Simulation summary

Calculations on Li2ZnS2 in P3m1 with r²SCANh yield an average volume per atom of 16 A^3/atom. Calculations on CNSeCl in Pnma with PBE+D3 yield an average volume per atom of 22 A^3/atom. With r2SCAN meta-GGA, we obtain for Sc2Pt2Sn in No. 71 an average volume per atom of 19 A^3/atom. Calculations on Li6MgZrO6 in R3 with r2SCAN meta-GGA yield an average volume per atom of 10 A^3/atom. Calculations on Hf3W2Ge3C in No. 193 with r2SCAN meta-GGA yield an average volume per atom of 15 A^3/atom. Calculations on ZrTaN3 in No. 62 with r2SCAN meta-GGA yield an average volume per atom of 12 A^3/atom. With r2SCAN meta-GGA, we obtain for LiMn4AsS3 in P3m1 an average volume per atom of 20 A^3/atom. Calculations on HfW2O8 (hafnium tungstate) in No. 15 with r²SCANh yield an average volume per atom of 13 A^3/atom. Calculations on CsK2BeCl5 in I4/mcm with r²SCAN+rVV10 yield an average volume per atom of 27 A^3/atom. Calculations on LiPr2S2F3 in No. 71 with r2SCAN meta-GGA yield an average volume per atom of 16 A^3/atom. With r2SCAN meta-GGA, we obtain for TiRePdAl in No. 216 an average volume per atom of 15 A^3/atom. With r²SCAN+rVV10, we obtain for CsCdAs in No. 63 an average volume per atom of 38 A^3/atom. With r2SCAN meta-GGA, we obtain for Zn2InGaO5 in No. 194 an average volume per atom of 12 A^3/atom. With r2SCAN meta-GGA, we obtain for ThCr2Si2-type SrCo2P2 in No. 139 an average volume per atom of 16 A^3/atom. In the lab, it shows a volume of 16.71 Å³/atom (diffraction). Calculations on RbNaMn2O4 in Pmmn with r²SCAN+U+rVV10 yield an average volume per atom of 12 A^3/atom. With r²SCAN+rVV10, we obtain for Ba2CdO3 in No. 63 an average volume per atom of 18 A^3/atom. With DFT (PBE), we obtain for NiB (nickel monoboride) in No. 194 an average volume per atom of 9 A^3/atom. Experiment gives NiB (Cmcm) a volume of 8.02 Å³/atom (diffraction). Calculations on CsMoCl4 in No. 127 with r²SCAN+rVV10 yield an average volume per atom of 29 A^3/atom. Calculations on NaHgAs in No. 194 with r²SCAN+rVV10 yield an average volume per atom of 24 A^3/atom. With r2SCAN meta-GGA, we obtain for Hf3Al3C5 in No. 194 an average volume per atom of 12 A^3/atom. Calculations on YScSeS in No. 156 with DFT (PBE) yield an average volume per atom of 21 A^3/atom. Calculations on Sc2CF2 MXene in P-3m1 with DFT (PBE) yield an average volume per atom of 14 A^3/atom. Calculations on PdGeS in Pca21 with r²SCAN+rVV10 yield an average volume per atom of 17 A^3/atom. With r²SCAN+rVV10, we obtain for La4Cu2O4Se3 in Amm2 an average volume per atom of 19 A^3/atom. Calculations on Fe2Sn3Sb in No. 42 with DFT (PBE) yield an average volume per atom of 19 A^3/atom. With r²SCAN+U+rVV10, we obtain for LuCoO3 (lutetium cobalt oxide) in No. 62 an average volume per atom of 12 A^3/atom. Experimentally, it has a volume of 10.01 Å³/atom (diffraction). With DFT (PBE), we obtain for NaVO3 (sodium vanadium trioxide) in No. 62 an average volume per atom of 15 A^3/atom. In experiments on NaVO3 (Pnma), the volume is 13.85 Å³/atom (diffraction). With DFT (PBE), we obtain for ScNiAl2 in No. 62 an average volume per atom of 16 A^3/atom. Calculations on BiCdO2Br in No. 107 with r²SCAN+rVV10 yield an average volume per atom of 19 A^3/atom. Calculations on GaThTaO6 in Cm with r2SCAN meta-GGA yield an average volume per atom of 13 A^3/atom. With DFT (PBEsol), we obtain for Li9Sm3Zn4 in No. 123 an average volume per atom of 21 A^3/atom. Calculations on KAlWO5 in No. 164 with r2SCAN meta-GGA yield an average volume per atom of 15 A^3/atom.